Simulation summary

Crystal & Symmetry & Case & measured & Theory & Remark & Result \\
\hline
Sc$_3$GaAl$_2$N$_6$ & Cm & - & - & GW (G0W0 from PBEsol) & - & calculated band gap 3.90 eV \\
CrMnB$_8$ & P2/m & - & - & GGA-PBEsol & - & calculated band gap 0.00 eV \\
CuInSe$_2$ & P$\bar{4}$m2 & - & CuInSe2 (I-42d): volume 24.24 Å³/atom (diffraction) & r²SCAN & - & volume 24.6 Å³/atom \\
HfWN$_2$ & P$\bar{6}$m2 & - & - & GGA-PBEsol & - & elastic constant C13 205.7 GPa; elastic constant C33 460.1 GPa; elastic constant C44 162.0 GPa; Poisson's ratio (Hill average) 0.273; longitudinal speed of sound in a polycrystal 5.956 km/s; transverse speed of sound in a polycrystal 3.327 km/s \\
AlBN$_2$ & R3m & ε_[0001] = +0.5%, uniaxial & - & DFT-LDA & - & calculated band gap 3.09 eV \\
WSnSe$_4$ & P$\bar{6}$m2 & (0001)-plane biaxial strain: +2.4%, cell clamped out of plane & - & DFT-LDA & doubtful & energy relative to the unstrained cell 13.64 meV/atom \\
TiSi$_5$N$_8$ & I$\bar{4}$ & - & - & GGA-PBE & - & volume 10.3 Å³/atom \\
ScAl$_3$C$_3$ & P6$_3$/mmc & ε_[0001] = +0.5%, uniaxial & - & HSE03 & doubtful: the step to a band edge, which was taken from another method's bands, may not hold here & calculated smallest direct gap 2.172 eV \\
ordered Ta$_{0.5}$Nb$_{0.5}$C & P3m1 & using the TaNbN$_2$ cell parameters & - & GGA-PBE & - & density of states within about 0.2 eV of the Fermi level 0.673 states/eV per atom; mean Fermi velocity 3.998 10⁵ m/s \\
zinc-blende CuBr & - & ε_[110] = +0.8%, uniaxial & - & PET-MAD-S 1.6 (machine-learned potential) & - & lowest optical phonon at the zone centre (negative if imaginary) 134.3 cm⁻¹ \\
LiPb & Pmmn & - & - & GGA-PBEsol & - & density 7.712 g/cm³; mean distance to the nearest neighbour 3.024 Å \\
Hf2TiS3Se3 & P3m1 & - & - & DFT-LDA & - & formation energy -1.43 eV/atom \\
cubic SrTiO$_3$ & Pm$\bar{3}$m & under uniaxial strain of -4.5% in the [111] direction, other dimensions fixed & - & rigid-ion Morse (force field) & - & energy relative to the unstrained cell 27.77 meV/atom; uniaxial stress, positive in tension -17.02 GPa \\
CsAuSe & Cmcm & ε$_{biax}$ = +2.25% in the (001) plane & - & PBE0@PBE & - & calculated band gap 3.23 eV \\
ordered InP$_{0.5}$As$_{0.5}$ & R3m & using the In$_2$PSb cell parameters & - & GGA-PBEsol & - & mean distance to the nearest neighbour 2.657 Å; mean distance from the As site to its 4 nearest neighbours 2.704 Å \\
CdCrF$_4$ & I4/mcm & - & - & PET-OMat-S (machine-learned potential) & - & lowest optical phonon at the zone centre (negative if imaginary) 72.75 cm⁻¹ \\
W$_4$S$_3$Se$_4$Te & P3m1 & - & - & r²SCAN+D3(BJ) & - & volume 20.1 Å³/atom \\
TaNbV2N4 & Pm & -0.75% uniaxial strain along [100] & - & DFT-LDA & - & density of states within about 0.4 eV of the Fermi level 0.178 states/eV per atom \\
SnSiSSe3 & - & sheet, on the lattice of SnGeSSe3 & - & r²SCAN & doubtful & electron affinity 5.72 eV \\
Fe$_6$AgSn$_4$ & R$\bar{3}$m & - & - & GGA-PBE & - & density of states within about 0.4 eV of the Fermi level 0.661 states/eV per atom; spin polarisation near the Fermi level -31.48 %; largest spin moment on one atom 2.110 μB \\
HfSnS$_2$Se$_2$ & P3m1 & - & - & PBE+D3(BJ) & - & calculated band gap 0.54 eV \\
Zn$_6$SSe$_5$ & P3m1 & - & - & GGA-PBEsol & - & calculated band gap 1.11 eV \\
BaSrHfTiO$_6$ & Pmmm & ε_[001] = +0.75%, uniaxial & - & GGA-PBEsol & doubtful & hole mass (harmonic mean over directions) 1.242 m_e \\
PbGe$_4$Se$_5$ & I4/mmm & - & - & GGA-PBEsol & - & formation energy -0.26 eV/atom \\